First-principles data

At the TM level, Hf₂AgCu (P4mm) shows a formation energy from the elements of -0.1 eV per atom. According to DFT (PBEsol), ZrAuCu₂ (Pmm2) (remark: without LO-TO splitting) has a highest Γ-point phonon frequency of 214 cm^-1. According to r2SCAN meta-GGA, YScIn₂N₄ (P4/mmm) has a computed bandgap energy of 0.4 eV. At the PET-MAD-S 1.6 (machine-learned potential) level, NaAgF₂ (P2₁/m) shows a VRH shear modulus G of 19.30 GPa, a VRH-averaged elastic modulus E of 52.55 GPa, a polycrystalline Poisson's ratio ν (Hill average) of 0.361, a polycrystalline longitudinal elastic wave velocity vl of 4.110 km s⁻¹, a transverse wave speed cT in a polycrystalline solid of 1.914 km s⁻¹ and a Debye temperature (elastic) of 270.8 K. At the LAK level, YMgAl (P6̄2m) shows a N(E) within ~0.2 eV of EF of 0.473 states/eV per atom. At the SevenNet-0 (machine-learned potential) level, CaY2Cu (P4/mmm) shows a c44 of 10.96 GPa, a polycrystalline Poisson's ratio ν (Hill average) of 0.364, a polycrystalline longitudinal elastic wave velocity vl of 3.648 km s⁻¹, a transverse wave speed cT in a polycrystalline solid of 1.685 km s⁻¹ and a Debye temperature (elastic) of 185.2 K. At the DFT (PBEsol) level, Y₂AuCu₃ (P4mm) shows a formation energy from the elements of -0.3 eV per atom. At the HSE06 hybrid DFT level, Sc₂Si₃Ge (R3̄m) (fixed Sc₂Al₃Ge cell) shows a computed bandgap energy of 0.0 eV. At the r2SCAN+D3(BJ)-ATM level, LaY₃O₄Br₂I₂ (I4mm) shows a volume per atom of 23 Å³ per atom. Measurements on LiTaO3 (R3c) find a smallest direct gap of 4.9 eV (298 K). According to HSE06 hybrid DFT, ferroelectric LiTaO₃ (R3c) has a computed direct gap Eg,dir of 5.447 eV. According to DFT-LDA, Cu₂ZnTiS₂Se₂ (Fmm2) has a lowest ω_opt(Γ) (< 0 if imaginary) of 45.66 cm^-1. As measured, unstrained Ba2ScSbO6 (tetragonal) has a static permittivity of 24.3 (at 1 MHz). According to N12, Ba₂ScSbO₆ (Fm3̄m) ((001) plane strained biaxially by +2.25%) has an εs of 28. Measurements on Mg2Ge (Fm-3m) find a band gap of 0.57 eV (optical indirect gap). At the HISS level, antifluorite Mg₂Ge (Fm3̄m) shows a computed bandgap energy of 0.7 eV. According to r2SCAN+D3(BJ)-ATM, Hf₂ZrTiS₄Se₄ (C2/m) has a volume per atom of 23 Å³ per atom. At the DFT-LDA level, TaRh₅ (Cmmm) (remark: doubtful: it includes the strain energy of another functional's geometry) shows a formation energy from the elements of -0.4 eV per atom. According to r2SCAN meta-GGA, VHg₂ (I4/mmm) (remark: doubtful: it relaxed to a cell whose proportions differ from the given one's by over 8%) has a volume per atom of 20 Å³ per atom. At the r2SCAN+SOC level, Pt₂CuAl₆ (P3̄m1) shows a computed bandgap energy of 0.0 eV. According to r2SCAN meta-GGA, NaPbIrH6 (F-43m) has a volume per atom of 11 Å³ per atom. At the HISS level, MgZnSSe (R3m) (at 1.5 GPa) shows a computed direct gap Eg,dir of 3.265 eV. At the r2SCAN+rVV10 level, TlHI₂ (C2/c) (remark: without LO-TO splitting) shows a highest Γ-point phonon frequency of 751 cm^-1. At the rVV10 level, Sc₄SSe₃Te₂ (R3m) shows a c13 of 15.59 GPa, a c33 of 47.03 GPa, a c44 of 10.15 GPa and a polycrystalline Poisson's ratio ν (Hill average) of 0.274. According to DFT (PBEsol), TiMo5Ge2 (P-4m2) has an electron-phonon resistivity at 300 K of 26 μΩ cm. Experiment gives unstrained RuAl (Pm-3m) a volume of 13.39 Å³/atom (diffraction). According to r2SCAN-L, B2 RuAl ((110) plane strained biaxially by +1%) has a volume per atom of 14 Å³ per atom. According to SevenNet-0 (machine-learned potential), VFeCoGa (F4̄3m) (remark: without LO-TO splitting) has a highest Γ-point phonon frequency of 204 cm^-1.